Simulation summary

| formula | space group | system | measured | theory | atomic volume [Å3/atom] |
|---|---|---|---|---|---|
| ordered Sn0.9Si0.1 | R3m | - | - | PET-OMAD-S (machine-learned potential) | 33.2 |
| wurtzite GaN | P63mc | +1.2% uniaxial strain along [1-100] | unstrained GaN (P63mc): volume = 11.52 Å³/atom (diffraction) | PET-OMAD-S (machine-learned potential) | 11.4 |
| WMoO4 | Cmmm | - | - | RPBE | 11.4 |
| ordered W0.5Mo0.5 | Cmmm | - | - | revTPSS | 15.7 |
| γ-CuI | - | - | volume = 29.08 Å³/atom (diffraction) | PET-OMat-S (machine-learned potential) | 27.8 |
| Li2NbBiO6 | R3 | biaxially strained by -2% in the (0001) plane | - | PBEsol | 11.4 |
| Cu2InGaO4 | P-6m2 | - | - | SevenNet-l3i5+D3(BJ) (machine-learned potential) | 12.5 |
| AsNiSe3 | C2/m | at 4.5 GPa | - | rVV10 | 20.4 |
| macedonite (PbTiO3) | - | at 2.5 GPa | PbTiO3 (P4mm) at ambient pressure: volume = 12.62 Å³/atom (298 K, diffraction) | PBEsol | 12.2 |
| ordered Ga0.75Al0.25N | P3m1 | - | - | MACE-MPA-0 (machine-learned potential) | 11.4 |
| ordered Hf0.5Zr0.5Se2 | P21/m | - | - | PET-OMAD-S (machine-learned potential) | 26.0 |
| BiTeCl | P63mc | biaxially strained by -0.8% in the (0001) plane | - | PBE+D3(BJ) | 32.1 |
| WTaIrPt | Pmm2 | at 8 GPa | - | PBEsol | 14.9 |
| Nb3Mo3Co7 | R3m | uniaxial strain ∥ [0001]: -1% | - | MACE-MPA-0 (machine-learned potential) | 13.1 |
| TiTaSi4 | F222 | uniaxial strain ∥ [100]: -2.4% | - | PBE | 14.2 |
| Sr2HfSnO6 | I4/m | - | - | PBEsol | 13.3 |
| MgHgZnS3 | P3m1 | biaxially strained by -1.6% in the (0001) plane | - | PBEsol | 21.9 |
| anti-K2NiF4-type Ca4P2O | - | - | - | PET-OMAD-S (machine-learned potential) | 21.1 |
| Co2Pt3Si10 | I4/mmm | biaxially strained by -1.2% in the (001) plane | - | SevenNet-l3i5 (machine-learned potential) | 14.5 |
| MnFe4Co3 | Cmm2 | biaxially strained by -1.5% in the (001) plane | - | PBE | 11.2 |
| CuZn | R-3m | - | CuZn (Pm-3m): volume = 12.77 Å³/atom (diffraction) | vdW-DF-cx | 12.5 |
| Pb2ZrRuO6 | I4mm | - | - | PBEsol | 13.2 |
| rock-salt InN | Fm-3m | - | InN (P63mc): volume = 15.39 Å³/atom (diffraction) | PBE+rVV10L | 12.9 |
| ThP2 | P4/nmm | - | - | r2SCAN+SOC | 22.1 |
| Ba2HfPbO6 | P4/mmm | biaxially strained by +1.5% in the (001) plane | - | PET-OMAD-S (machine-learned potential) | 15.4 |
| TiBiSc2O6 | R3 | - | - | PBE | 12.8 |
| HfTiN | Pmn21 | - | - | PET-OMAD-S (machine-learned potential) | 13.5 |
| FeReO3F2 | Cmcm | - | - | PBE+U | 13.5 |
| PbAg4Sb2 | R-3m | - | - | r²SCAN | 23.1 |
| 4H-SiC | - | biaxially strained by +1% in the (0001) plane | unstrained SiC (R3m): volume = 10.34 Å³/atom (diffraction) | LDA | 10.3 |
| GaAlNAs | P3m1 | - | - | PBE | 16.6 |
| TiW | Cmmm | - | - | PBE | 16.2 |